DFT results

When UMoO₆ (R3, No. 146) is calculated with r2SCAN+rVV10, the formation energy is -2.6 eV per atom. Experimentally, UMoO6 (P21/c) has a formation enthalpy of -1972 kJ/mol, or -2.555 eV per atom (give or take 0.017, at 298 K, by scanning calorimetry of its decomposition).
When ScCoSb (Pnma, No. 62) is calculated with r²SCAN, the largest site-resolved magnetic moment is 1.23 μ_B, the saturation magnetization is 0.21 T, the abs((N_↑ − N_↓)/(N_↑ + N_↓)) at E_F is 8 % and the FM stabilisation energy against the most favourable competing order is 40 meV per magnetic atom.
When TaOCl₂ (C2/m, No. 12) is calculated with r²SCAN (remark: without LO-TO splitting), the highest phonon wavenumber at q = 0 (without LO–TO splitting) is 443 cm-1.
When Cs₃KHBr₅ (P6₃/m, No. 176) is calculated with HSE06, the theoretical smallest direct gap is 5.70 eV.
When Li₂CuCoO₄ (R3̄m, No. 166) is calculated with r2SCAN+U (remark: the magnetic order is undecided), the total magnetic moment per atom is 0.2 μ_B/atom.
When Ag3O4 (Cmmm) is calculated with r²SCAN, the mass density is 6.94 g cm⁻³, the formation energy ΔE_cp relative to the most competing phases is 258 meV atom⁻¹, the cohesive energy of the solid is 2.73 eV per atom and the electronic density of states at the Fermi level N(E_F) is 0.48 per eV per atom.
We ran r2SCAN+rVV10 on HfBe₂ (P6₃/mmc, No. 194) and found that its formation energy is -0.2 eV per atom.
We ran r2SCAN, of the electrons alone, at long wavelengths on BaPb2P2 (P-3m1) and found that its birefringence Δn is 0.311 and its refr. index is 3.486.
We ran r2SCAN, from the optical spectrum on Ca₃Ni₆RuB₂ (R3̄m, No. 166) and found that its plasma frequency of the conduction electrons is 2.95 eV.
We ran r2SCAN+rVV10 on Ca₅Zn₃ (I4/mcm, No. 140) and found that its formation energy is -0.2 eV per atom.
We ran PBEsol on KCu₃Se₃ (Pm3̄n, No. 223) and found that its total magnetic moment per atom is 0.0 μ_B/atom.
When Ca₂N (R3̄m, No. 166) is calculated with r2SCAN+rVV10, from the Fermi surface, the average plasma frequency ω_p is 2.82 eV. In experiments on it, the plasma energy is 2.78 eV (Drude-Lorentz fit to reflectivity).
When NaAlSiO4 (P213) is calculated with HSE06, on the structure from r2SCAN+rVV10, of the electrons alone, at long wavelengths, the HSE06 refractive index is 1.478 and the HSE06-calculated refractive-index anisotropy Δn is 0.000. In the lab, NaAlSiO4 (carnegieite) shows a size of the birefringence of 0.004 (single crystal, at 589 nm). In the lab, NaAlSiO4 (high carnegieite, cubic) shows a refractive index of 1.51 (at 589 nm, high-temperature form).
We ran r2SCANh on Ti2MoGa (Fm-3m) and found that its mass density is 7.01 g cm⁻³.
We ran r²SCAN on NaLi₂Au (Fm3̄m, No. 225) and found that its minimum principal-axis plasma energy ħω_p,min is 5.71 eV, its total solar absorptance of a smooth, flat surface is 18 %, its plasmonic FOM (−Re ε/Im ε) at 555 nm is 3.28, its 555 nm reflectivity is 87 %, its visible light transmission (VLT) at 10 nm film thickness is 53 % and its reflectance difference between polarizations at 555 nm is 0 points.
We ran PBEsol, harmonic on GdNiO₃ (R3̄c, No. 167) and found that its minimum PBEsol ω_opt at Γ (< 0 if imaginary) is 54 cm-1, its highest Γ-point phonon frequency without LO-TO splitting (PBEsol) is 607 cm-1, its min ω_ph(q) over cell-doubling q (PBEsol, < 0 if imaginary) is 57 cm-1, its PBEsol minimum phonon frequency ω_min (negative if imaginary, otherwise set to 0) is 0 cm-1, its upper edge of the PBEsol phonon spectrum is 607 cm-1 and its centroid of the PBEsol phonon density of states is 309 cm-1.
When bazirite (BaZrSi₃O₉) is calculated with r2SCAN+rVV10, the formation energy is -3.3 eV per atom.
We ran r2SCAN, of the electrons alone on AgC₂N₃ (Cmcm, No. 63) and found that its birefringence Δn is 0.683 and its refr. index is 1.964.
We ran r²SCAN on Y₂O₂Se (I4/mmm, No. 139) and found that its static ε_r is 36.
We ran HSE06 on LaTaO4 (Cmc21) and found that its cell volume per atom is 14 Å³/atom. Measurements on it find a volume of 13.61 Å³/atom (diffraction).
We ran r2SCAN+rVV10 on RbNF₆ (R3̄, No. 148) and found that its ω_max(Γ) without LO-TO splitting is 688 cm-1, its position of the strongest Raman peak between 120 and 400 cm⁻¹ is 355 cm-1, its Raman scattering efficiency of the strongest peak in the 120–400 cm⁻¹ range is 151.0 10⁻⁹ per cm and steradian, its differential Raman cross-section per unit volume summed over all non-LO lines between 120 and 400 cm⁻¹ is 151.0 10⁻⁹ per cm and steradian and its integrated intensity of the strongest Raman peak between 120 and 400 cm⁻¹ relative to the whole spectrum is 38 %.
When Ca₂GeI₆ (R3̄, No. 148) is calculated with r2SCAN+rVV10, the cell volume per atom is 39 Å³/atom.
We ran r2SCAN+rVV10 on Na₂InPb (Pmmm, No. 47) and found that its formation energy is -0.2 eV per atom.
When Rb₃Lu(PO₄)₂ (P3̄m1, No. 164) is calculated with r²SCAN, the ε_∞ is 2.67, the lowest optical phonon frequency at Γ is -23 cm-1 and the top of the phonon spectrum at Γ with the LO–TO correction applied is 1162 cm-1.
We ran r²SCAN on LiAlB₄ (P6/mmm, No. 191) and found that its formation energy is -0.1 eV per atom.
When BaMgSnS₄ (I4̄, No. 82) is calculated with vdW-DF-cx, the cell volume per atom is 27 Å³/atom.
When Ac₄BiSb₃O₄ (Pm, No. 6) is calculated with r2SCAN+rVV10, the total magnetic moment per atom is 0.0 μ_B/atom.
We ran Boltzmann equation in PET-MAD, on a structure that the potential relaxed and DFT didn't on K₃Sr₂As₃ (I4̄2m, No. 121) (temperature: 300) and found that its mean lattice thermal conductivity κ_L at room temperature (BTE, machine learning potential) is 0.69 W m⁻¹ K⁻¹, its lattice contribution to the thermal conductivity at room temperature, maximum over all directions (Boltzmann transport, machine-learnt potential) is 0.81 W m⁻¹ K⁻¹, its Boltzmann-transport lattice thermal conductivity κ_l along the poorest-conducting direction at room temperature from a machine-learned force field is 0.45 W m⁻¹ K⁻¹, its max-to-min anisotropy ratio of the phonon thermal conductivity at room temperature from BTE calculations with a machine-learned force field is 1.82, its isotropic average of κ_l at room temperature in the absence of isotopic disorder (MLFF-based Boltzmann transport calculation) is 0.69 W m⁻¹ K⁻¹ and its MLIP-predicted mean relative line width of the phonon modes at room temperature from the Peierls-Boltzmann equation is 3.5 %.
We ran a fit to the RPA's screening (on r2SCAN's bands) on LiAsTe₂ (R3̄m, No. 166) and found that its inverse screening length is 1.16 Å⁻¹.
When Sr6Si2NH (C2/m) is calculated with r2SCAN, averaged at 300 K, the direction-averaged hole mass is 0.41 mₑ.
When PbNb2O6 (P-31m) is calculated with HSE06, the theoretical VBM–CBM gap is 3.2 eV.
When PdPtSn₂ (P3̄m1, No. 164) is calculated with r²SCAN, the intrinsic resistivity at 300 K is 9 μΩ·cm.